Q: What does PBE give for CdS (space group P63mc) (at 3 GPa)?
A: The mean electron effective mass is 0.13 electron masses.
When CdS (phase not stated) at ambient pressure is measured, the electron mass is 0.2 m_e (isotropic).

Q: What does PBEsol give for TiSiC2 (space group R3m)?
A: The elastic constant C13 is 101.6 GPa, the elastic constant C33 is 372.1 GPa and the elastic constant C44 is 24.05 GPa.

Task: estimate the SevenNet-0 (machine-learned potential) result for LiAgO (space group P-42m).
Answer: bulk modulus 49 GPa

Task: estimate the MACE-MPA-0 (machine-learned potential) result for B27 iron monoboride (-2.4% biaxial strain in the (100) plane).
Answer: volume 7.6 Å³ per atom
As measured, unstrained FeB (Pnma) has a volume of 8.23 Å³/atom (300 K, diffraction).

Task: estimate the SevenNet-l3i5+D3(BJ) (machine-learned potential) result for AlGaP2 (space group P3m1, No. 156).
Answer: shear modulus (Hill average) 40.56 GPa, Young's modulus (Hill average) 105.4 GPa, elastic constant C11 144.4 GPa, elastic constant C12 62.65 GPa, elastic constant C13 49.28 GPa and elastic constant C33 176.5 GPa

Task: estimate the PBEsol result for Al2InP3 (space group P3m1, No. 156) (on the lattice of InAl2As3).
Answer: theoretical smallest direct gap 1.186 eV

Q: What does PET-OMat-S (machine-learned potential) give for Ta2NbN3 (space group Pmc21)?
A: The lowest optical phonon at the zone centre (negative if imaginary) is 107.5 cm⁻¹.

Task: estimate the PBE+U result for LiSbCr2O6 (space group Cmm2).
Answer: formation energy -1.90 eV per atom

Task: estimate the PBE result for AlScY2O6 (space group P4/mmm, No. 123).
Answer: theoretical smallest direct gap 2.426 eV

Q: What does r2SCAN give for B20 PtAl (space group P213) (at 6 GPa) (remark: doubtful)?
A: The density of states within about 0.2 eV of the Fermi level is 0.146 states/eV per atom.

Q: What does WC give for trizinc diantimonide (space group Pn-3m, No. 224) (remark: doubtful)?
A: The density of states within about 0.2 eV of the Fermi level is 0.306 states/eV per atom.

Q: What does r2SCAN give for Ta2ZrC3 (space group P-3m1, No. 164) (+1.6% uniaxial strain along [0001])?
A: The lattice constant a is 3.194 Å, the lattice constant c is 7.997 Å, the density is 11.49 g/cm³, the mean distance to the nearest neighbour is 2.256 Å, the shortest distance from Ta to its first shell of neighbours is 2.235 Å and the longest distance from Ta to its first shell of neighbours is 2.256 Å.

Task: estimate the PET-MAD-S 1.6 (machine-learned potential) result for MoTaHfC3 (space group P-3m1, No. 164) (-1.5% uniaxial strain along [11-20]).
Answer: volume 11.2 Å³ per atom

Task: estimate the PBE result for ZnCd3SeTe3 (space group R3m, No. 160).
Answer: volume 32.9 Å³ per atom

Task: estimate the LDA result for Zr3TiSe8 (space group P-43m).
Answer: lowest optical phonon at the zone centre (negative if imaginary) -48.63 cm⁻¹

Q: What does WC give for MnGeS2 (space group C2/m, No. 12) (-1.5% biaxial strain in the (001) plane, other dimensions held)?
A: The largest spin moment on one atom is 4.093 μB.

Task: estimate the PBE result for InCu (space group Pm-3m, No. 221) (remark: doubtful).
Answer: mean Fermi velocity 11.07 10⁵ m/s

Task: estimate the PBEsol result for Li3Cu4NbO8 (space group C2/m) (+2.4% uniaxial strain along [001], other dimensions held).
Answer: mean distance to the nearest neighbour 1.992 Å, shortest distance from O to its first shell of neighbours 1.945 Å and longest distance from O to its first shell of neighbours 2.237 Å

Task: estimate the r2SCAN+rVV10 result for PbHfCSn (space group P3m1, No. 156).
Answer: theoretical band gap 0.00 eV

Task: estimate the r2SCAN+rVV10 result for Ga3PAsSb (space group P3m1, No. 156).
Answer: theoretical band gap 0.00 eV

Q: What does PET-OMat-S (machine-learned potential) give for Cr2CO (space group R-3m, No. 166) (remark: not the ground state; without LO-TO splitting)?
A: The highest zone-center phonon frequency is 539 cm⁻¹.

Task: estimate the PBEsol result for GaBaGeH (space group P3m1, No. 156) (on the lattice of SrGaGeH).
Answer: elastic constant C44 58.73 GPa, Poisson's ratio (Hill average) 0.226, longitudinal speed of sound in a polycrystal 4.711 km/s, transverse speed of sound in a polycrystal 2.804 km/s and elastic Debye temperature 347.8 K

Q: What does PBE give for Ti2PbBaO6 (space group P4mm, No. 99) (remark: doubtful)?
A: The hole mass (harmonic mean over directions) is 1.617 m_e.

Q: What does MACE-MPA-0+D3(BJ) (machine-learned potential) give for Ta2O5 (space group Pmmn) (-0.5% biaxial strain in the (010) plane) (remark: doubtful)?
A: The volume is 14.0 Å³ per atom.
Experiment gives unstrained Ta2O5 (Pmmm) a volume of 12.73 Å³/atom (diffraction).